Computed values

Crystal & Space group & Case & Theory & Remark & Result & experiment \\
\hline
L21 Ni$_{2}$CuSn & - & - & DFT (LDA) & - & electronic DOS in a window of about ±0.2 eV centered on the Fermi energy 0.536 states/eV per atom; Fermi velocity averaged over the Fermi surface 6.277 10⁵ m/s & - \\
orthorhombic Hf$_{3}$Co$_{2}$Zr$_{2}$Si$_{5}$ & Pmm2 & keeping the Hf$_{3}$Co$_{2}$Pt$_{2}$Si$_{5}$ lattice & DFT-r2SCAN & - & net magnetization 0.17 μB/atom & - \\
trigonal Nb$_{3}$Si$_{5}$C$_{8}$ & P3m1 & external pressure of 6 GPa & DFT-r2SCAN & - & mean atomic volume 11.5 Å³/atom & - \\
anti-K2NiF4-type Ca$_{4}$As$_{2}$O & - & - & DFT-PBEsol & - & G$_{Hill}$ 43.81 GPa; E$_{VRH}$ 106.2 GPa; polycrystalline Poisson's ratio ν (Hill average) 0.213; polycrystalline P-wave velocity 5.866 km s⁻¹; speed of sound (shear waves, polycrystal) 3.544 km s⁻¹ & - \\
AlBN2 & P-4m2 & +3% biaxial strain in the (110) plane & DFT-PBEsol & - & lattice parameter a 2.798 Å; lattice constant c 8.470 Å; density 3.301 g/cm3; mean NN distance 1.731 Å; shortest N nearest-neighbour distance 1.654 Å; largest N–ligand distance in the first coordination shell 1.867 Å & - \\
tetragonal Cu$_{2}$IrAl$_{3}$ & P4/mmm & - & SevenNet-l3i5 (machine-learned potential) & - & lowest zone-center optical phonon frequency (negative if imaginary) 70.13 cm-1 & - \\
cubic Pt$_{2}$Cu & Fd-3m & - & DFT-r2SCAN & - & electronic DOS in a window of about ±0.2 eV centered on the Fermi energy 0.416 states/eV per atom & - \\
ZnTiCl6 & Fm-3m & - & HSE06+BSE & - & E$_{b}$ (lowest direct exciton) 1.119 eV & - \\
KAlSTe & I212121 & - & PET-OMat-S (machine-learned potential) & without LO-TO splitting & top zone-centre optical mode 413 cm-1 & - \\
trigonal FeSb$_{2}$O$_{6}$ & P-31m & P-31m configuration, 33% heteroatomic pairs & DFT-PBEsol & - & electronic DOS in a window of about ±0.4 eV centered on the Fermi energy 0.328 states/eV per atom; spin polarization around the Fermi energy -67.58 %; maximum atom-resolved spin moment 1.591 Bohr magnetons & - \\
monoclinic AuAg$_{2}$Bi$_{4}$ & C2/m & - & PET-OMAD-S (machine-learned potential) & - & bulk modulus 67 GPa & - \\
trigonal HfZr$_{4}$Se$_{5}$Te$_{5}$ & P3m1 & keeping the HfTi$_{4}$Se$_{5}$Te$_{5}$ lattice & SCAN+rVV10 & - & electronic DOS in a window of about ±0.4 eV centered on the Fermi energy 0.267 states/eV per atom & - \\
rhombohedral Ir$_{3}$Co$_{4}$ & R3m & - & DFT-r2SCAN & - & electronic DOS in a window of about ±0.2 eV centered on the Fermi energy 0.929 states/eV per atom; spin polarization around the Fermi energy -39.96 %; maximum atom-resolved spin moment 2.024 Bohr magnetons & - \\
trigonal ScTlSe$_{2}$O$_{8}$ & P-3m1 & - & DFT-HSE06 & doubtful: it includes the strain energy of another functional's geometry & formation energy -1.40 eV/atom & - \\
monoclinic AuSn$_{2}$Sb$_{3}$ & Cm & Imm2-type ordering & PET-OMat-S (machine-learned potential) & - & energy relative to the ordered Cc structure 0.228 meV per atom & - \\
orthorhombic HfMoCo$_{2}$Si$_{4}$ & Pmmm & - & vdW-DF-cx & doubtful: it includes the strain energy of another functional's geometry & formation energy -0.35 eV/atom & - \\
hexagonal CaZnSi & P6$_{3}$/mmc & biaxial ε$_{∥}$ = -1.5%, (0001) plane & optPBE-vdW & - & mean atomic volume 21.1 Å³/atom & - \\
Mn2P & I4/mcm & - & SCAN+rVV10 & - & electronic DOS in a window of about ±0.4 eV centered on the Fermi energy 1.024 states/eV per atom & - \\
tetragonal Mn$_{2}$Al & I4/mmm & - & optPBE-vdW & - & mean atomic volume 11.6 Å³/atom & - \\
rhombohedral Mg$_{3}$La$_{2}$O$_{6}$ & R3m & - & DFT-HSE06 & - & electron effective mass 0.57 m_0 & - \\
cubic MnAu$_{2}$Sn & Fm-3m & - & DFT-PBEsol & - & lattice parameter a 6.596 Å; density 13.14 g/cm3; mean NN distance 2.856 Å; shortest Mn nearest-neighbour distance 2.856 Å; largest Mn–ligand distance in the first coordination shell 2.856 Å & - \\
rhombohedral Ga$_{7}$P$_{4}$As$_{3}$ & R3m & - & vdW-DF-C09 & - & electron effective mass 0.07 m_0 & - \\
Al5Ga2P6As & R3m & at 1 GPa & DFT-r2SCAN & - & theoretical bandgap 1.62 eV & - \\
MgRh4CoGa2 & P4/mmm & +3.6% shear strain between [001] and [110] & DFT-PBEsol & - & net magnetization 0.39 μB/atom & - \\
cubic Fe$_{7}$Ni & Fm-3m & - & DFT-r2SCAN & not the ground state & spin polarization around the Fermi energy -72.75 %; maximum atom-resolved spin moment 2.918 Bohr magnetons & - \\
ZrTa2W8 & C2/m & - & DFT-PBEsol & - & mean atomic volume 16.4 Å³/atom & - \\
rhombohedral MgSc$_{2}$GeO$_{6}$ & R3 & - & MACE-MPA-0 (machine-learned potential) & - & lowest zone-center optical phonon frequency (negative if imaginary) 188.5 cm-1 & - \\
C15 HfW$_{2}$ & - & - & r2SCAN-L & - & mean atomic volume 18.3 Å³/atom & volume 18.16 Å³/atom (diffraction) \\
tetragonal Mg$_{3}$NbAu$_{4}$ & P4/mmm & biaxial ε$_{∥}$ = +1%, (001) plane & PET-OMat-S (machine-learned potential) & - & mean atomic volume 17.9 Å³/atom & - \\
Cu2ZnSnS3Se & Cc & - & DFT-r2SCAN & - & formation energy -0.47 eV/atom & - \\
tetragonal ScRhPtSn & I-4m2 & - & RPA@r2SCAN & - & formation energy -0.94 eV/atom & - \\
CuPt-ordered Ga2PAs & R3m & at 1.5 GPa & DFT (LDA) & - & mean atomic volume 20.6 Å³/atom & - \\